Computed values

Compound, Symmetry, System, experimental value, Theory, Result
double perovskite Ca2AlNbO6, -, -, "static permittivity = 27 (ceramic, at 7.02 GHz)", HSE, static dielectric constant ε_0 24.5
Sr4V2O4(Se2O5)(SeO3)4, Fdd2, -, -, optB86b-vdW, formation energy per atom -1.91 eV/atom
BaGd2ZnO5, Pnma, -, volume = 14.36 Å³/atom (diffraction), RPBE, volume per atom 15.1 Å^3/atom
Rb2In2(Te4O10)(TeO3)2, P-1, -, -, BLYP, "calculated smallest direct band-gap energy E_g,dir 3.02 eV"
beta-K2SO4-type Ba2SiO4, -, -, volume = 15.84 Å³/atom (diffraction), HSEsol, volume per atom 15.5 Å^3/atom
calcite CaCO3, -, -, "C33 = 80.1 GPa (calcite, single crystal, 298 K), C44 = 33.5 GPa (calcite), C66 = 46 GPa (Brillouin scattering)", r2SCAN+rVV10, c33 91.3 GPa; c44 37.3 GPa; c66 47.7 GPa
SbTeI, C2/m, r2SCAN+rVV10 optimized structure, "SbTeI (phase not stated): optical gap = 1.25 eV (along c, E parallel to c)", TASK, calculated E_gap 1.30 eV
chalcopyrite CdSiAs2, -, geometry: r2SCAN, "band gap = 1.55 eV (chalcopyrite, 298 K, direct)", QSGW, calculated E_gap 1.71 eV
cristobalite-type BPO4, -, geometry: r2SCAN, -, LC-ωPBE, calculated E_gap 15.38 eV
α-TeO2, P41212, -, formation enthalpy = -77.1 kcal/mol (298 K), HSEsol, formation energy per atom -1.01 eV/atom
B2 HfRu, Pm-3m, -, volume = 16.90 Å³/atom (diffraction), rev-vdW-DF2, volume per atom 16.8 Å^3/atom
Nb3Br8, R-3m, -, "a = 7.08, c = 38.975 Å (β)", GGA-PBE, lattice parameter a 7.161 Å; c lattice constant 43.622 Å
CeCo3B2, P6/mmm, -, "Debye temperature = 505 K (calorimetric, T^3 term of low-temperature specific heat)", rev-vdW-DF2, longitudinal acoustic velocity (v_L) 6.61 km/s; transverse elastic wave velocity 3.68 km/s; θ_Debye 548 K
ErFeO3, Pnma, -, "a = 5.582, b = 7.591, c = 5.263 Å (diffraction, on the paper's own axes)", RPBE, lattice parameter a 5.662 Å; lattice parameter b 7.728 Å; c lattice constant 5.294 Å
alpha-Zn3P2, -, -, volume = 18.59 Å³/atom (diffraction), r²SCAN, volume per atom 18.3 Å^3/atom
ErPt3, Pm-3m, -, "formation enthalpy = -370 kJ/mol (give or take 0.019, by direct synthesis calorimetry)", revPBE+D3, formation energy per atom -1.05 eV/atom
LiCu3TiS4, P-43m, geometry: r2SCAN, "band gap = 2.23 eV (powder, diffuse reflectance)", LC-ωPBE, calculated E_gap 7.31 eV
KEuGeS4, P21, -, "volume = 25.33 Å³/atom (167 K, diffraction)", optB88-vdW, volume per atom 25.8 Å^3/atom
Ni2Si, Pnma, -, "bulk modulus = 147 GPa (orthorhombic Pbnm, x-ray diffraction)", RPBE, bulk modulus B 177 GPa
LuN, Fm-3m, geometry: r2SCAN, smallest direct gap = 1.55 eV (optical absorption edge), r2SCANh, "calculated smallest direct band-gap energy E_g,dir 1.54 eV"
C15 LaRu2, -, -, -, HSEsol, spin magnetic moment μ_S on the lanthanum atom 0.06 Bohr magnetons; spin magnetic moment μ_S on the ruthenium atom 1.02 Bohr magnetons
rock-salt TiN, Fm-3m, -, volume = 9.51 Å³/atom (diffraction), vdW-DF2, volume per atom 10.1 Å^3/atom
L12 Fe3Pt, Pm-3m, -, "ordered moment = 2.7 μB (Cu3Au type, for Fe, 4.2 K, atomically ordered), ordered moment = 0.5 μB (Cu3Au type, for Pt, 4.2 K, atomically ordered)", r²SCAN, spin magnetic moment μ_S on the iron atom 3.13 Bohr magnetons; spin magnetic moment μ_S on the platinum atom 0.39 Bohr magnetons
CsH2PO4, P21/m, -, -, rVV10, bulk modulus B 27 GPa